formula, space group, case, method, remark, result, observed
InGaSe2Te, #160, -, vdW-DF-C09, doubtful: it includes the strain energy of another functional's geometry, formation enthalpy -0.4 eV per atom, -
La5N4P, #12, -, PBEsol, -, DOS near EF (about ±0.2 eV) 0.111 states/eV per atom, -
InFe3O6, #146, "(0001) biaxial strain, ε∥ = +3%, ε⊥ = 0", LDA, -, largest atomic spin magnetic moment 3.841 μ_B, -
Nb2MoSi6, #21, -0.75% equibiaxial strain in (001), r²SCAN, -, theoretical bandgap 0.0 eV, -
PdPt3Si4, #107, -, PBE, -, formation enthalpy -0.6 eV per atom, -
CsKMnO3, #63, -, PBE+U, -, volume per atom 18 Å^3/atom, -
Fe4Co3Pd, Im-3m, +3% uniaxial strain along [111], PBEsol, -, DOS near EF (about ±0.2 eV) 1.026 states/eV per atom; spin polarisation in the vicinity of the Fermi level -73.02 %; largest atomic spin magnetic moment 2.685 μ_B, -
CaVS3, #99, -, SevenNet-0 (machine-learned potential), doubtful: it relaxed to a cell whose proportions differ from the given one's by over 8%; without LO-TO splitting, highest-frequency Γ mode without LO–TO splitting 467 cm^-1, -
tetragonal PbTiO3, -, under uniaxial strain of -0.75% in the [001] direction, PBE, -, cell parameter a 3.847 angstrom; c lattice constant 4.725 angstrom; calculated density 7.196 g/cm³; ⟨dNN⟩ 1.994 angstrom; minimum first-shell distance around Ti 1.747 angstrom; distance from titanium to the furthest atom in its first coordination sphere 1.747 angstrom, "unstrained PbTiO3 (P4mm): density 7.9 g/cm³ (single crystal); unstrained PbTiO3 (tetragonal perovskite, P4mm): a = 3.9, c = 4.142 Å (298 K, X-ray powder diffraction)"
spinel Y2CdS4, #227, -, MACE-MPA-0+D3(BJ) (machine-learned potential), -, volume per atom 25 Å^3/atom, -
Ga4C, #215, -, rev-vdW-DF2, -, volume per atom 16 Å^3/atom, -
ordered Ba0.75Sr0.25O, #221, under +2.25% shear between [110] and [001], RPBE, -, elastic strain energy 1.405 meV atom⁻¹; shear stress τ 0.927 GPa, -
Na2MnVF7, Imma, -, PBE+U, -, total magnetic moment per atom 0.6 μ_B/atom, -
MoTe2, -, nanosheet, PBE, -, CBM depth below vacuum 3.8 eV, -
SrMgF4, #31, -, PET-MAD-S 1.6 (machine-learned potential), -, volume per atom 12 Å^3/atom, "SrMgF4 (P21): volume 13.20 Å³/atom (150 K, diffraction)"
Sc12MnCoTe4, #189, +1.5% equibiaxial strain in (0001), PBEsol, -, cell parameter a 7.738 angstrom; c lattice constant 7.403 angstrom; calculated density 5.034 g/cm³; ⟨dNN⟩ 2.815 angstrom; minimum first-shell distance around Co 2.580 angstrom; distance from cobalt to the furthest atom in its first coordination sphere 2.580 angstrom, -